Relaxed structures from a DFT study of interstitial Cl in Nb2O5 (C2/c)

They can include metastable forms and reference structures, such as a clean host or a free molecule. Learned potentials proposed many of the starting structures, and made any amorphous part.

A periodic cell (ClNb20O50, charge +3), relaxed in r2SCAN with forces of up to 0.27 eV/Å left:
71
Lattice="6.3972 -7.3394 0.0298 -7.8231 -2.4465 5.3619 -4.9713 -7.3394 -5.4214" pbc="T T T"
Nb -3.642 -11.109 -4.161
Nb -0.672 -13.4 -4.119
O -5.343 -6.937 -4.131
Nb -3.603 -6.169 -4.053
O -1.722 -10.118 -3.53
O -1.717 -15.025 -3.432
O -4.269 -9.549 -2.986
O 2.12 -11.981 -2.878
O -7.123 -10.046 -2.551
O -0.717 -12.537 -2.514
O -0.703 -7.646 -2.473
O -3.226 -11.891 -2.086
O 3.153 -9.433 -2.007
O -3.234 -7 -2.026
Nb -1.49 -10.785 -1.745
Nb -4.267 -8.556 -1.465
Nb -4.263 -13.429 -1.403
O -6.022 -12.675 -1.388
Nb 2.156 -10.972 -1.355
O 0.302 -10.306 -1.368
Nb -7.789 -8.482 -1.412
O -6.036 -7.773 -1.411
Nb 2.158 -6.078 -1.385
O 0.357 -5.373 -1.362
Nb -1.419 -6.097 -1.312
O -2.46 -9.405 -0.786
O -2.411 -14.253 -0.74
O -8.783 -11.828 -0.696
O 3.95 -6.991 -0.698
O -2.477 -4.549 -0.713
O -4.966 -10.075 -0.262
O -4.926 -14.963 -0.196
O 1.443 -7.635 -0.226
O -4.959 -5.17 -0.172
O 1.393 -2.741 -0.223
O -7.786 -14.36 0.159
O -1.477 -11.711 0.19
O -7.785 -9.408 0.191
O -1.385 -7.09 0.23
O -1.445 -2.181 0.165
O -3.934 -12.605 0.627
O -10.335 -10.155 0.662
O -4.011 -7.724 0.653
O 2.453 -5.269 0.673
O -4.002 -2.811 0.68
O -0.442 -9.377 1.146
Cl -0.481 -11.014 1.218
O -6.727 -11.786 1.318
Nb -4.95 -11.032 1.286
Nb -8.432 -10.922 1.272
O -6.801 -6.754 1.278
Nb -8.68 -6.271 1.313
O -0.419 -4.496 1.283
Nb -2.184 -3.708 1.338
Nb -2.354 -8.458 1.351
Nb 1.595 -8.475 1.358
Nb -4.991 -6.145 1.364
O -3.147 -10.143 1.96
O -9.567 -7.775 2.007
O -3.123 -5.289 1.996
O -5.673 -9.494 2.429
O 0.62 -7.123 2.491
O -5.529 -4.68 2.653
O -8.589 -5.199 2.791
O -2.12 -7.645 2.93
O -4.615 -7 3.368
O -4.663 -2.058 3.374
Nb -2.857 -10.988 4.027
O -1.038 -10.271 3.96
Nb -2.846 -6.008 4.03
Nb -5.645 -3.551 4.16

A periodic cell (ClNb20O50, charge +4, atomic moments summing to 0.9 μB), relaxed in r2SCAN with forces of up to 0.35 eV/Å left:
71
Lattice="6.3972 -7.3394 0.0298 -7.8231 -2.4465 5.3619 -4.9713 -7.3394 -5.4214" pbc="T T T"
Nb -3.645 -11.11 -4.171
O -5.351 -6.944 -4.154
Nb -0.67 -13.374 -4.109
Nb -3.62 -6.17 -4.042
O -1.714 -10.113 -3.525
O -1.713 -15.024 -3.439
O -4.265 -9.557 -2.998
O 2.119 -11.992 -2.861
O -7.114 -10.053 -2.551
O -0.713 -12.539 -2.484
O -0.69 -7.653 -2.475
O -3.215 -11.893 -2.092
O 3.191 -9.443 -2.018
O -3.221 -7.018 -2.02
Nb -1.476 -10.771 -1.761
Nb -4.276 -8.569 -1.476
Nb -4.254 -13.429 -1.416
O -6.017 -12.68 -1.387
O 0.316 -10.269 -1.4
Nb -7.772 -8.496 -1.42
O -6.027 -7.762 -1.439
Nb 2.153 -6.069 -1.388
O 0.351 -5.373 -1.379
Nb 2.141 -10.967 -1.345
Nb -1.419 -6.102 -1.31
O -2.459 -9.44 -0.757
O -2.396 -14.254 -0.744
O -8.791 -11.825 -0.713
O 3.954 -6.99 -0.685
O -2.485 -4.579 -0.701
O -4.975 -10.06 -0.264
O -4.908 -14.943 -0.167
O 1.443 -7.641 -0.216
O -5.021 -5.105 -0.161
O 1.404 -2.738 -0.236
O -7.79 -14.351 0.166
O -1.297 -11.74 0.25
O -7.773 -9.395 0.197
O -1.304 -7.123 0.23
O -1.419 -2.196 0.163
O -3.869 -12.572 0.61
O -4.012 -7.676 0.633
O -10.334 -10.151 0.663
O 2.456 -5.271 0.668
O -3.971 -2.811 0.669
O -0.446 -9.507 1.123
O -6.718 -11.788 1.301
Nb -4.947 -11.038 1.272
Nb -8.421 -10.911 1.268
Nb -2.373 -8.372 1.312
O -6.798 -6.813 1.277
Nb -8.678 -6.347 1.286
O -0.415 -4.511 1.271
Nb -2.181 -3.723 1.339
Nb 1.621 -8.481 1.364
Nb -5.034 -6.103 1.361
Cl -0.91 -10.956 1.51
O -3.161 -10.098 1.953
O -9.57 -7.802 2.029
O -3.133 -5.292 1.995
O -5.649 -9.514 2.444
O 0.612 -7.152 2.5
O -5.548 -4.619 2.595
O -8.547 -5.191 2.727
O -2.123 -7.64 2.929
O -4.638 -6.979 3.358
O -4.651 -2.054 3.385
O -1.035 -10.303 3.872
Nb -2.904 -10.992 4.047
Nb -2.841 -6.009 4.024
Nb -5.634 -3.535 4.182

A periodic cell (ClNb20O50, charge +2, atomic moments summing to 0.9 μB), relaxed in r2SCAN with forces of up to 0.22 eV/Å left:
71
Lattice="6.3972 -7.3394 0.0298 -7.8231 -2.4465 5.3619 -4.9713 -7.3394 -5.4214" pbc="T T T"
Nb -0.725 -13.662 -4.398
O -5.326 -6.879 -4.193
Nb -3.534 -11.093 -4.082
Nb -3.517 -6.122 -4.095
O -1.709 -15.004 -3.412
O -1.752 -10.159 -3.388
O 2.157 -11.948 -2.854
O -4.241 -9.507 -2.921
O -0.67 -12.348 -2.702
O -7.082 -10.038 -2.553
O -0.74 -7.631 -2.477
O -3.189 -11.866 -2.038
O 3.178 -9.386 -2.022
O -3.269 -6.956 -2.012
Cl -6.329 -6.14 -1.756
Nb -4.256 -13.385 -1.388
O -6.016 -12.64 -1.371
Nb -7.968 -8.65 -1.38
Nb -4.176 -8.569 -1.382
Nb 2.073 -6.047 -1.421
O 0.324 -5.308 -1.404
Nb -1.469 -10.854 -1.333
Nb 2.189 -10.91 -1.341
O 0.365 -10.274 -1.349
Nb -1.453 -6.078 -1.334
O -6.049 -7.985 -1.168
O 3.961 -6.974 -0.769
O -2.447 -14.337 -0.704
O -8.857 -11.844 -0.709
O -2.427 -9.343 -0.679
O -2.426 -4.49 -0.71
O -4.95 -14.944 -0.24
O -4.921 -10.104 -0.25
O 1.438 -7.592 -0.23
O 1.4 -2.728 -0.179
O -4.867 -5.105 -0.125
O -1.457 -11.93 0.137
O -7.801 -14.37 0.152
O -7.873 -9.514 0.197
O -1.424 -7.012 0.22
O -1.41 -2.134 0.16
O 2.46 -5.262 0.644
O -3.934 -12.604 0.666
O -10.359 -10.14 0.662
O -3.923 -7.69 0.705
O -3.926 -2.756 0.673
O -6.757 -11.771 1.317
Nb -8.542 -11.066 1.349
Nb -4.962 -11.056 1.299
O -0.364 -9.306 1.298
Nb 1.392 -8.572 1.312
O -6.72 -6.842 1.269
Nb -8.527 -6.199 1.253
O -0.351 -4.432 1.34
Nb -2.133 -3.689 1.328
Nb -2.15 -8.556 1.409
Nb -4.918 -6.155 1.394
O -9.549 -7.703 1.942
O -3.156 -10.135 1.976
O -3.137 -5.216 2.025
O -5.704 -9.487 2.421
O 0.734 -7.048 2.502
O -5.693 -4.618 2.516
O -8.489 -5.196 2.817
O -2.106 -7.585 2.933
O -4.687 -2.089 3.35
O -4.643 -6.965 3.379
Nb -2.778 -11.066 3.942
O -1.066 -10.197 4.009
Nb -2.834 -6.02 4.064
Nb -5.716 -3.66 4.054

A periodic cell (ClNb48O120, charge +2, atomic moments summing to 0.9 μB), relaxed in r2SCAN:
169
Lattice="-12.7944 0 -0.0595 -3.5454 7.3394 -10.813 -3.5454 -7.3394 -10.813" pbc="T T T"
O -17.41 -0.387 -20.951
O -7.429 0.495 -20.315
O -10.242 -0.358 -19.643
O -12.771 0.28 -19.165
O -15.604 -0.287 -18.74
O -11.746 -2.075 -18.266
O -18.129 0.362 -18.269
Nb -9.932 -1.187 -17.596
Nb -6.375 -1.196 -17.573
O -8.151 -0.452 -17.598
Nb -16.315 1.275 -17.589
Nb -12.756 1.256 -17.629
O -14.538 1.997 -17.599
O -17.368 -2.08 -16.96
O -17.363 2.809 -16.958
O -10.963 0.356 -16.948
O -13.491 -0.286 -16.47
O -7.101 -2.724 -16.411
O -7.095 2.165 -16.412
O -9.938 -2.163 -16.053
O -16.324 0.287 -16.054
O -9.936 2.711 -16.062
O -12.464 -2.804 -15.561
O -12.453 2.065 -15.573
O -6.06 -0.368 -15.532
O -8.874 -4.431 -14.888
Nb -10.661 -3.692 -14.888
Nb -7.089 -3.724 -14.886
O -15.272 -1.997 -14.911
Nb -17.046 -1.258 -14.923
Nb -13.489 -1.255 -14.931
O -8.867 0.428 -14.897
Nb -10.647 1.151 -14.914
Nb -7.084 1.167 -14.887
O -15.279 2.896 -14.925
Nb -17.065 3.611 -14.929
Nb -13.481 3.588 -14.93
O -11.685 -0.369 -14.252
O -5.29 -2.815 -14.205
O -5.289 2.079 -14.209
O -11.688 4.507 -14.248
O -14.21 0.282 -13.765
O -14.194 5.158 -13.777
O -14.193 -4.621 -13.716
O -7.802 -2.171 -13.706
O -7.824 2.705 -13.722
O -17.029 -5.045 -13.558
O -10.656 -2.718 -13.351
O -17.062 -0.3 -13.37
O -10.64 2.137 -13.367
O -17.055 4.596 -13.387
O -13.177 -2.067 -12.869
O -13.176 2.795 -12.872
O -6.759 -4.537 -12.846
O -6.787 0.366 -12.834
O -6.807 5.226 -12.846
Cl -16.274 -6.162 -12.585
Nb -11.365 -6.1 -12.201
Nb -7.801 -6.084 -12.192
O -9.583 -5.364 -12.207
Nb -14.176 -3.587 -12.198
Nb -5.058 -3.496 -12.157
O -15.995 -2.953 -12.214
Nb -11.385 -1.171 -12.189
Nb -7.848 -1.148 -12.197
O -9.612 -0.413 -12.203
Nb -14.213 1.253 -12.222
Nb -4.98 1.255 -12.155
O -15.995 1.986 -12.222
Nb -11.349 3.635 -12.213
Nb -7.835 3.643 -12.166
O -9.593 4.425 -12.197
Nb -14.061 6.048 -12.206
Nb -5.098 6.024 -12.146
O -12.361 -4.523 -11.552
O -6.016 -2.007 -11.492
O -12.411 0.358 -11.548
O -6.013 2.793 -11.507
O -12.361 5.221 -11.538
O -14.932 -0.299 -11.074
O -14.894 4.549 -11.065
O -8.512 -2.714 -11.034
O -8.553 2.14 -11.025
O -8.516 7.05 -11.044
O -14.801 -5.127 -10.946
O -11.369 -7.071 -10.658
O -5.019 -4.594 -10.693
O -11.355 -2.167 -10.661
O -11.362 2.696 -10.659
O -4.981 0.298 -10.603
O -5.012 5.126 -10.591
O -7.491 -5.258 -10.163
O -13.867 -2.801 -10.17
O -13.899 2.06 -10.165
O -7.514 -0.36 -10.125
O -7.501 4.507 -10.134
Nb -12.057 -3.765 -9.557
Nb -5.689 -6.151 -9.486
O -10.28 -4.456 -9.514
Nb -8.492 -3.703 -9.503
O -3.929 -1.997 -9.479
Nb -14.934 -1.277 -9.535
O -10.327 0.427 -9.494
Nb -12.115 1.17 -9.487
Nb -8.558 1.158 -9.473
O -3.915 2.885 -9.454
Nb -14.923 3.603 -9.509
O -10.287 5.344 -9.492
Nb -12.072 6.074 -9.46
Nb -8.506 6.067 -9.504
Nb -14.872 -6.199 -9.441
Nb -5.699 -1.231 -9.432
Nb -5.718 3.572 -9.433
O -13.126 -0.387 -8.861
O -13.066 -5.265 -8.821
O -6.716 -2.799 -8.824
O -6.746 2.053 -8.807
O -13.105 4.522 -8.848
O -2.83 -4.628 -8.277
O -9.241 -2.178 -8.335
O -2.873 0.277 -8.336
O -9.248 2.723 -8.325
O -2.831 5.173 -8.303
O -5.675 -5.16 -7.958
O -12.036 -2.786 -7.975
O -12.094 2.16 -7.962
O -5.687 -0.281 -7.885
O -5.694 4.592 -7.922
O -8.195 -4.535 -7.46
O -14.611 -2.097 -7.497
O -14.621 2.799 -7.477
O -8.228 0.356 -7.435
Nb -12.753 -1.319 -6.899
Nb -6.405 -3.635 -6.776
Nb -2.846 -3.633 -6.757
O -4.622 -2.897 -6.772
Nb -9.241 -1.208 -6.793
O -11.025 -0.47 -6.827
Nb -2.926 1.293 -6.825
O -4.678 2.025 -6.804
Nb -12.796 3.731 -6.821
Nb -9.227 3.735 -6.807
O -11.016 4.452 -6.801
Nb -6.462 1.256 -6.748
O -13.825 0.344 -6.246
O -7.434 -2.09 -6.122
O -7.445 2.818 -6.116
O -9.954 -2.743 -5.639
O -3.547 -0.265 -5.629
O -9.943 2.181 -5.635
O -12.807 -2.164 -5.285
O -12.793 2.728 -5.299
O -6.414 0.285 -5.211
O -2.528 2.076 -4.773
O -2.527 -2.8 -4.715
O -8.931 -0.361 -4.744
Nb -13.536 1.009 -4.456
O -11.736 0.466 -4.221
O -5.342 -1.997 -4.097
Nb -7.139 -1.286 -4.08
Nb -3.574 -1.263 -4.098
Nb -9.912 1.211 -4.107
O -1.715 -0.355 -3.422
O -8.135 2.081 -3.43
O -4.243 0.269 -2.92
O -7.131 -0.302 -2.538
O -9.662 0.346 -2.043
O -12.42 -0.687 -1.216
O -2.465 0.313 -0.702
